Compound	Space group	System	Theory	Remark	Result	observed
Sn3PtS6Se2	Cm	-	PET-MAD-S 1.6+D3(BJ) (machine-learned potential)	-	bulk modulus 42 GPa	-
beta-disodium disulfide	-	-	PBEsol	-	cell length a 4.456 angstrom; c-axis lattice parameter 10.04 angstrom; density ρ 2.118 g/cc; average nearest-neighbor distance 2.513 angstrom; minimum distance from S to its nearest neighbors 2.158 angstrom; maximum distance from S to its first-shell neighbors 2.158 angstrom	a = 4.494, c = 10.228 Å (X-ray rotation and powder photographs), density 2.05 g/cm³ (β, Li2O2 type)
HfSn2SiO8	C2/m	-	PBEsol	-	theoretical smallest valence-to-conduction band gap at the same k-point 2.397 eV	-
wurtzite CdSe	P63mc	+1% uniaxial strain along [0001]	Stillinger-Weber (force field)	without LO-TO splitting	maximum zone-center phonon frequency (no LO-TO splitting) 259 cm^-1	-
Hg6 Se1 Te5	P-3m1, no. 164	-	PET-MAD-S 1.6 (machine-learned potential)	-	atomic volume 27.6 A^3/atom	-
Rh2O3(II)-type aluminium oxide	-	-	PET-MAD-S 1.6+D3(BJ) (machine-learned potential)	-	atomic volume 8.3 A^3/atom	Al2O3 (R-3c): volume 8.50 Å³/atom (diffraction)
Ce1 Hf3 Si4	Pm, no. 6	+1% uniaxial deformation along [100], cell otherwise fixed	r2SCAN	-	strain energy per atom 1.386 meV per atom; σ (uniaxial, tension positive) 2.560 GPa	-
VS<sub>2</sub> (vanadium(IV) sulfide)	-	2D form, in-plane uniaxial ε = +3%, ⊥ shortest lattice translation	PBE	-	density of electronic states g(E) within roughly 0.2 eV on either side of the Fermi level 0.380 states/eV per atom; DOS spin polarization near E<sub>F</sub> -15.79 %; largest local spin magnetic moment μ<sub>spin</sub> 0.786 μ_B	-
Bi3 Ge1 Sb1 Te7	P3m1, no. 156	-	r2SCAN+rVV10	-	enthalpy of formation -0.20 eV/atom	-
Al1 Ga5 N6	R3, no. 146	-	GFN1-xTB (tight binding)	-	G<sub>H</sub> 52.00 GPa; Hill Young's modulus E<sub>H</sub> 132.5 GPa; c<sub>11</sub> 174.4 GPa; c<sub>12</sub> 64.79 GPa; c<sub>13</sub> 50.31 GPa; c<sub>33</sub> 198.9 GPa	-
4H-Au	P63/mmc	-	rev-vdW-DF2	-	theoretical bandgap 0.00 eV	Au (Fm-3m): band gap 0 eV (a metal, no gap)
ordered In<sub>0.5</sub>Ga<sub>0.5</sub>S	R3m, no. 160	-	SevenNet-l3i5+D3(BJ) (machine-learned potential)	-	enthalpy of formation -0.63 eV/atom	-